{"formula": "CsCl-type MnNi", "case": "Pb replacing Ni (Pb_Ni), 1-in-16 replacement", "xc": "r2SCAN+rVV10", "density of states within about 0.4 eV of the Fermi level [states/eV per atom]": 0.503, "spin polarisation near the Fermi level [%]": -37.29, "largest spin moment on one atom [μB]": 3.901}
{"formula": "monoclinic Cs2HPbSb(010) slab", "sg": "P2_1/m", "case": "slab thickness = 7.0 Å", "xc": "r²SCAN", "distance between the film's outermost nuclei [Å]": 5.323, "shortest distance between two atoms [Å]": 1.913}
{"formula": "HfSn2PtSe8", "sg": "Cm", "xc": "PET-OMAD-S+D3(BJ) (machine-learned potential)", "volume [Å³ per atom]": 22.4}
{"formula": "monoclinic AlAs2Ga2N(010) slab", "sg": "Cm", "case": "slab thickness = 7.5 Å", "xc": "HISS", "remark": "doubtful: it includes the strain energy of another functional's geometry", "surface energy [J/m²]": 0.64}
{"formula": "orthorhombic GeMoPt2Si2", "sg": "Pmc2_1", "xc": "HSE06", "density of states within about 0.4 eV of the Fermi level [states/eV per atom]": 0.175}
{"formula": "triclinic AlIn4P2Sb3", "sg": "P1", "case": "neutral Sb vacancy (V_Sb) (site 3 of 3), 30-atom supercell, referenced to the pure elements", "xc": "rev-vdW-DF2", "remark": "doubtful: it includes the strain energy of another functional's geometry", "defect formation energy [eV]": 1.49}
{"formula": "trigonal boron monoselenide", "sg": "P-3m1", "case": "two-dimensional (2D) nanosheet, 1-layer-thick film", "xc": "r2SCAN+D4", "computed band gap [eV]": 3.27}
{"formula": "ilmenite-type zinc tin trioxide", "xc": "r2SCAN0", "computed widest gap near the Fermi level [eV]": 4.509, "computed gap between filled and empty levels [eV]": 4.509, "lab value": "optical gap = 3.7 eV (at an unstated temperature, by optical absorption)"}
{"formula": "NbFeCo4", "sg": "F-43m", "case": "neutral Fe-on-Nb antisite, 24-atom cell, from the pure elements", "xc": "GGA-PBEsol", "defect formation energy [eV]": 1.79}
{"formula": "gamma-dinickel orthosilicate", "case": "C replacing Si (C_Si), 1-in-4 replacement", "xc": "r2SCAN+rVV10", "net spin moment of the cell [μB]": 16, "largest spin moment on one atom [μB]": 1.670}
{"formula": "cubic ordered Nb3Al0.5Ga0.5", "sg": "Pm-3", "case": "neutral Nb on the Ga site (Nb_Ga), 32-atom supercell, referenced to the pure elements", "xc": "GGA-PBEsol", "defect formation energy [eV]": 0.39}
{"formula": "arsenopyrite-type AsFeTe(100) slab", "case": "slab thickness = 11.2 Å", "xc": "N12-SX", "electron affinity [eV]": 4.04}
{"formula": "monoclinic AuBaScTe3(010) slab", "sg": "P2_1/m", "case": "slab thickness = 13.0 Å", "xc": "HSE06", "ionization potential [eV]": 5.03}
{"formula": "V3Al2C", "sg": "P4132", "case": "Cd substituting for Al, 1 in 8", "xc": "optB88-vdW", "remark": "doubtful: it includes the strain energy of another functional's geometry", "substitution energy [eV]": 1.45}
{"formula": "monoclinic Br2FKSn", "sg": "P2_1/m", "case": "two-dimensional (2D) nanosheet, 1-layer-thick film", "xc": "HSE06+D3", "cleavage energy [J/m²]": 0.17}
{"formula": "triclinic AlGa3La3", "sg": "P-1", "case": "neutral Al on the La site (Al_La) (next to 2 Al, 6 Ga and 4 La), 28-atom supercell", "xc": "r²SCAN", "remark": "doubtful: a reported test of magnetic order or of stability may not show what is said of it", "largest shift of a host atom [Å]": 1.885}
{"formula": "triclinic BiHg5Te6", "sg": "P1", "case": "well-separated dopants", "xc": "LDA", "remark": "doubtful: it includes the strain energy of another functional's geometry", "interaction energy of the pair (negative for attraction) [eV]": -0.421}
{"formula": "Z-phase CrNNb", "case": "P replacing N (P_N), 1-in-8 replacement", "xc": "GGA-PBEsol", "substitution energy [eV]": 4.21}
{"formula": "tetragonal MgNi2Sc3", "sg": "P4/mmm", "xc": "PET-OMat-S (machine-learned potential)", "energy of formation [eV per atom]": -0.36}
{"formula": "orthorhombic BeSiN2", "sg": "Pna21", "case": "Sb substituting for Be, 1 in 8", "xc": "r²SCAN", "remark": "doubtful: differences from other cells or methods may come from unequal k-meshes, smearings or other settings", "largest spin moment on one atom [μB]": 0.171}
{"formula": "monoclinic MoNb10(001) slab", "sg": "C2/m", "case": "slab thickness = 6.2 Å", "xc": "r²SCAN", "work function [eV]": 3.63}
{"formula": "orthorhombic GeMg2N4Sn", "sg": "Pmn2_1", "case": "In replacing Sn (In_Sn), 1-in-4 replacement", "xc": "r²SCAN", "net spin moment of the cell [μB]": 1, "largest spin moment on one atom [μB]": 0.179}
{"formula": "Au8Ge", "sg": "I4/mmm", "case": "(110) surface, 6.2 Å film", "xc": "r2SCAN+SOC", "computed band gap [eV]": 0.00}
{"formula": "tetragonal NbPd2Zr3(101) slab", "sg": "P4/mmm", "case": "slab thickness = 12.7 Å", "xc": "PET-OMat-S (machine-learned potential)", "surface energy [J/m²]": 1.77}
{"formula": "La3RuTe", "sg": "C2/m", "case": "Cl substituting for Te, 1 in 6", "xc": "r2SCAN+rVV10+SOC", "remark": "doubtful: the cells may differ in a second way, such as a distortion that only some of them made, so their differences needn't come from the stated change", "density of states within about 0.4 eV of the Fermi level [states/eV per atom]": 0.704}
{"formula": "tetragonal CdGe2La8Mg5", "sg": "I4/mmm", "xc": "PET-OMAD-S (machine-learned potential)", "shear modulus (Hill average) [GPa]": 13.61, "Young's modulus (Hill average) [GPa]": 36.72, "highest zone-centre vibration of the computed cell [cm⁻¹]": 194.9, "energy of mixing from Mg3La4Ge and Cd3La4Ge in the P4/mmm structure [meV/atom]": -5.741, "Poisson's ratio (Hill average)": 0.349, "longitudinal speed of sound in a polycrystal [km/s]": 3.281}
{"formula": "monoclinic Cd3SeTe2", "sg": "Cc", "case": "As replacing Se (As_Se), 1-in-6 replacement", "xc": "r²SCAN", "lattice constant a [Å]": 7.875, "lattice constant b [Å]": 13.54, "lattice constant c [Å]": 7.877, "mean distance from the doped site to its 4 nearest neighbours [Å]": 2.593, "change in volume per atom [%]": -0.215}
{"formula": "triclinic KC2N5H4O6", "sg": "P1", "xc": "r2SCAN+rVV10", "remark": "doubtful", "mean electron mass [electron masses]": 3.67}
{"formula": "tetragonal Al2MnTi", "sg": "P4/mmm", "case": "neutral Al on the Mn site (Al_Mn), 32-atom supercell, referenced to the pure elements", "xc": "MACE-MPA-0 (machine-learned potential)", "defect formation energy [eV]": 0.52}
{"formula": "tetragonal Co3Ti2Y", "sg": "P4/mmm", "case": "Hf replacing Ti (Hf_Ti), 1-in-8 replacement", "xc": "HSE06", "remark": "doubtful: the cells may be in different spin or electronic states, so their differences needn't come from the stated change", "substitution energy [eV]": -8.84}
{"formula": "orthorhombic MgSiN2", "sg": "Pna21", "case": "Sb substituting for Mg, 12.5% Sb", "xc": "r2SCANh", "computed gap between filled and empty levels [eV]": 1.339, "net spin moment of the cell [μB]": 1, "largest spin moment on one atom [μB]": 0.212}
{"formula": "monoclinic Ca5LaN4(010) slab", "sg": "C2/m", "case": "slab thickness = 5.4 Å", "xc": "HSE06", "work function [eV]": 2.24}